Simulation summary

When rhombohedral ordered Sc0.4In0.2Al0.4N (R3m, #160) is calculated with PBEsol, the a is 3.078 Å and the unit-cell edge length c is 37.70 Å.
We ran PBE+D3(BJ) on P_Se (site 4 of 6) in monoclinic NbWSe3Te (Pm, #6) (8.33% P-doped) and found that its electronic density of states near the Fermi level (within about 0.4 eV) is 0.416 states/eV per atom.
When Mn substituting for Cr in CrAl5 (P6322) (1 in 6) is calculated with PBE, the electronic density of states near the Fermi level (within about 0.4 eV) is 0.316 states/eV per atom and the spin polarization around the Fermi energy is 0.45 %.
We ran PBE on Hg_Na in nitratine (nitrate of soda) (R-3c, #167) (1/8 substitution) and found that its computed widest gap in the density of states around E_F is 1.483 eV and its computed ε(lowest unoccupied) − ε(highest occupied) is 0.223 eV.
Experiment gives MoO3 (Pnma) an ionisation energy of 9.5 eV. When a sheet of molybdic anhydride-II (3 layers thick) is calculated with PBEsol, the VBM depth below vacuum is 8.45 eV.
We ran r2SCAN on rhombohedral HfNbV4 (R-3m, #166) (remark: doubtful) and found that its electronic density of states near the Fermi level (within about 0.4 eV) is 1.459 states/eV per atom.
Experiment gives Cd0.25Zn0.75O (alloy, P63mc) a band gap of 2.46 eV (film, near-band-edge luminescence). When Li_Zn (site 2 of 3) in rhombohedral ordered Cd0.25Zn0.75O (R3m, #160) (1/12 substitution) is calculated with PBEsol, the computed widest gap in the density of states around E_F is 0.337 eV and the computed ε(lowest unoccupied) − ε(highest occupied) is 0.000 eV.
We ran PBE+D3(BJ) on the (110) surface of AgPAsI (Pmm2) (11.0 Å film) (remark: doubtful: it includes the strain energy of another functional's geometry) and found that its surface energy per unit area is 0.07 J/m2.
When the (100) surface of Si3GeSn2 (Imm2) (8.2 Å film, hydrogen-capped) is calculated with PBEsol, the surface energy γ relative to the bulk crystal and gas-phase H2 is 0.251 J/m2.
Experiment gives LiF (Fm-3m) an electronic permittivity of 1.9 (cubic) and a refractive index of 1.3915 (NaCl type). We ran LDA on lithium fluoride (LiF) and found that its average high-frequency dielectric constant is 2.083, its n_avg (long-wavelength limit, mean over directions) is 1.443 and its birefringence Δn (n_e − n_o) is 0.000.
We ran PBEsol on the (010) surface of WNbO4 (Cmmm) (10.6 Å film) and found that its work function Φ is 4.61 eV.
We ran vdW-DF-C09 on the (010) surface of TiNbO4 (Cmmm) (6.8 Å film) and found that its work function Φ is 4.20 eV.